Computed values

At the DFT (LDA) level, Sr2Cu2SSeF2 [P4mm] shows a calculated minimum vertical band gap of 1.240 eV.
At the DFT (PBEsol) level, V4NiPd [Cmmm] (-1.5% biaxial strain in the (001) plane) shows a density of electronic states g(E) within roughly 0.2 eV on either side of the Fermi level of 0.999 states/eV per atom, an energy relative to the unstrained structure of 2.918 meV atom⁻¹ and a mean in-plane normal stress in the tension-positive convention of -2.210 GPa.
According to DFT (r2SCAN), VSi [Pnma] has a minimum optical phonon frequency ω_min at the Γ point (imaginary modes negative) of 194.2 cm⁻¹.
At the DFT (LDA) level, In3AlPSb3 [P3m1] shows a density of electronic states g(E) within roughly 0.2 eV on either side of the Fermi level of 0.060 states/eV per atom.
According to r²SCAN+D3(BJ), Y3C2 [R-3m] has a mean atomic volume of 21.1 Å3/atom.
According to MACE-MPA-0 (machine-learned potential), MoFe2Rh [I4/mmm] has a mean atomic volume of 13.1 Å3/atom.
According to DFT (r2SCAN), Al2BiSbO8 [Cmmm] has an orientationally averaged effective hole mass (harmonic average) of 1.349 m_e, a shear modulus (VRH average) of 118.5 GPa, an aggregate Young's modulus Y (VRH) of 299.9 GPa, a νH of 0.265, a longitudinal acoustic velocity (polycrystalline average) of 7.469 km s⁻¹ and a transverse acoustic velocity vT in polycrystalline form of 4.220 km s⁻¹.
According to DFT (PBEsol), Cd2SnSiAs4 [I-42m] has an incompressibility of 60 GPa.
According to GFN1-xTB (tight binding), ordered In0.2Ga0.8P [I-4m2] (remark: without LO-TO splitting) has a highest-frequency Γ mode without LO–TO splitting of 364 cm⁻¹.
According to DFT (r2SCAN), KF [P6_3/mmc] (remark: without LO-TO splitting) has a highest-frequency Γ mode without LO–TO splitting of 223 cm⁻¹. When KF (Fm-3m) is measured, the highest zone-centre phonon is 185.8 cm⁻¹.
According to DFT (PBEsol), NaAs3 [R-3m] has a heat of formation of 0.37 eV/atom.
According to hybrid DFT (HSE06), Ca2LaCu [P4mm] has a minimum optical phonon frequency ω_min at the Γ point (imaginary modes negative) of 71.13 cm⁻¹.
According to GFN1-xTB (tight binding), CSi5 [Cmc2_1] has a mean atomic volume of 19.4 Å3/atom.
At the hybrid DFT (HSE06) level, SrCo2Pb2 [I4/mmm] shows a heat of formation of 0.32 eV/atom.
According to r²SCAN+D3(BJ), Bi3S3Se2 [I4/mmm] (remark: doubtful: this method may have relaxed the cell to another structure than the given one; without LO-TO splitting) has a highest-frequency Γ mode without LO–TO splitting of 495 cm⁻¹.
According to hybrid DFT (HSE06), ordered Li3As0.5Sb0.5 [P-6m2] has a calculated bandgap energy of 0.89 eV.
According to DFT (r2SCAN), SrLuCuS3 [Cmcm] has a mean atomic volume of 21.1 Å3/atom. As measured, SrLuCuS3 (Cmcm) has a volume of 21.15 Å³/atom (298 K, diffraction).
According to r²SCAN+SOC, TaAgCu4 [F-43m] has a density of electronic states g(E) within roughly 0.2 eV on either side of the Fermi level of 0.241 states/eV per atom.
According to r²SCAN+D4, InGaAlSb3 [Cc] (remark: doubtful: it includes the strain energy of another functional's geometry) has a heat of formation of -0.21 eV/atom.
At the DFT (r2SCAN) level, Ca2SnF8 [C2/m] shows a mean atomic volume of 13.8 Å3/atom.
According to r²SCAN+rVV10, Ti2Mo2Se5Te3 [P3m1] has a heat of formation of -0.76 eV/atom.
At the DFT (PBEsol) level, kesterite-type Cu2ZnGeTe4 (-2% uniaxial strain along [100]) shows a minimum optical phonon frequency ω_min at the Γ point (imaginary modes negative) of 52.70 cm⁻¹.
At the DFT (r2SCAN) level, In3Ga2N4As [R3m] (+2.25% uniaxial strain along [0001], other dimensions held) shows a density of electronic states g(E) within roughly 0.2 eV on either side of the Fermi level of 0.052 states/eV per atom, an energy relative to the unstrained structure of 5.738 meV atom⁻¹ and a uniaxial stress (tension positive) of 5.118 GPa.
At the PET-OMAD-S (machine-learned potential) level, Ga2BAs3 [P3m1] shows a mean atomic volume of 19.6 Å3/atom.